Calculated properties

Within CHGNet 0.3.0 (machine-learned potential), rock salt YBi (Fm3̄m) is found to have a longitudinal wave speed cL in a polycrystal of 2.875 km s⁻¹, a transverse sound velocity vt of the polycrystalline aggregate of 1.286 km s⁻¹ and a θD from the mean sound velocity of 136.1 K.
zinc blende Si₀.₅Ge₀.₅ was studied in r2SCAN, where its longitudinal wave speed cL in a polycrystal equals 6.592 km s⁻¹, its transverse sound velocity vt of the polycrystalline aggregate equals 4.047 km s⁻¹ and its θD from the mean sound velocity equals 479.7 K.
elpasolite Cs₂NaYF₆ was studied in PET-MAD-S 1.6+D3(BJ) (machine-learned potential), where its longitudinal wave speed cL in a polycrystal equals 3.964 km s⁻¹, its transverse sound velocity vt of the polycrystalline aggregate equals 2.255 km s⁻¹ and its θD from the mean sound velocity equals 284.5 K.
Within MACE-MPA-0 (machine-learned potential), L12 Pt₃In (Pm3̄m) is found to have a longitudinal wave speed cL in a polycrystal of 3.921 km s⁻¹, a transverse sound velocity vt of the polycrystalline aggregate of 1.844 km s⁻¹ and a θD from the mean sound velocity of 241.9 K. In the lab, it shows a Debye temperature of 272 K (Cu3Au type, calorimetric, extrapolated to 0 K).
RhRuZn₂ (Fm3̄m) was studied in MACE-MPA-0 (machine-learned potential), where its longitudinal wave speed cL in a polycrystal equals 4.945 km s⁻¹, its transverse sound velocity vt of the polycrystalline aggregate equals 2.670 km s⁻¹ and its θD from the mean sound velocity equals 369.1 K.
Within WC, antifluorite Mg2Sn (Fm-3m) is found to have a longitudinal wave speed cL in a polycrystal of 4.763 km s⁻¹, a transverse sound velocity vt of the polycrystalline aggregate of 2.805 km s⁻¹ and a θD from the mean sound velocity of 314.4 K. When it is measured, the Debye temperature is 340 K (from elastic constants, from measured elastic constants).
B2 AuMg (Pm-3m) was studied in PET-OMat-S (machine-learned potential), where its longitudinal wave speed cL in a polycrystal equals 3.489 km s⁻¹, its transverse sound velocity vt of the polycrystalline aggregate equals 1.787 km s⁻¹ and its θD from the mean sound velocity equals 227.2 K.
L12 PtFe3 (Pm-3m) was studied in MACE-MPA-0 (machine-learned potential), where its longitudinal wave speed cL in a polycrystal equals 4.489 km s⁻¹, its transverse sound velocity vt of the polycrystalline aggregate equals 2.042 km s⁻¹ and its θD from the mean sound velocity equals 290.9 K.